First-principles data

Cs3F8V in P63mc by PBE+U → largest single-site spin moment (m_max) 0.000 μB
Hg2SeTe in R3m, +2% biaxial strain in the (10-10) plane by Stillinger-Weber (force field) → ΔE vs. the undeformed cell 5.154 meV per atom, mean in-plane stress (negative in compression) 1.324 GPa
ClMgN3Zr2 in P4/mmm by MACE-MPA-0 (machine-learned potential) → V/N 13.9 Å³ per atom
elpasolite Cs2KInF6 in Fm-3m, +4.5% shear strain between [110] and [001] by mBJ → electron effective mass 0.87 mₑ
LaO4Ta in P-4m2 by MS2 → electron effective mass 0.83 mₑ
Pt in Fm-3m, at p = 8 GPa by rev-vdW-DF2 → density of states within about 0.2 eV of the Fermi energy 1.782 states/eV per atom, average band velocity magnitude at EF 4.302 10⁵ m/s
MnO4Sr2 in I4/mmm by DFT (PBEsol) → formation energy from the elements -2.58 eV/atom
HfO6Si2 in C222 by PBEsol+SOC → calculated lowest direct bandgap 5.203 eV
stishovite (O2Si) by SevenNet-0 (machine-learned potential) → shear modulus (VRH average) 207.6 GPa, VRH Young's modulus 509.2 GPa, elastic tensor component C11 443.5 GPa, elastic tensor component C12 219.2 GPa, elastic tensor component C13 201.6 GPa, elastic tensor component C33 707.3 GPa [measured: shear modulus = 217 GPa (stishovite), Young's modulus = 531 GPa (ultrasonic sound velocities), C11 = 466 GPa (stishovite, Brillouin scattering), C12 = 211 GPa (stishovite (rutile structure), 298 K), C13 = 203 GPa (stishovite (rutile structure), 298 K), C33 = 776 GPa (stishovite (rutile structure), 298 K)]
AlB2 in P6/mmm, -1.5% biaxial strain in the (0001) plane by DFT (PBE) → V/N 8.3 Å³ per atom
ClCuMgP in I-4m2 by WC → calculated band gap 0.00 eV
CN3Nb2Ti2 in Pmmm, (100) biaxial strain, ε∥ = +2%, ε⊥ = 0 by DFT (PBEsol) → ΔE vs. the undeformed cell 16.88 meV per atom, mean in-plane stress (negative in compression) 13.56 GPa
BaTl2 in P63/mmc by rSCAN (remark: doubtful) → density of states within about 0.2 eV of the Fermi energy 0.143 states/eV per atom
Pb2SnSeTe2 in P-3m1 by PET-OMat-S (machine-learned potential) (remark: without LO-TO splitting) → highest-frequency Γ mode without LO–TO splitting 134 1/cm
HfO4Zr in P21/m by DFT (PBEsol) → electron effective mass 0.82 mₑ
BaMn2O6Pb in P-6m2 by DFT (r2SCAN) → largest single-site spin moment (m_max) 2.839 μB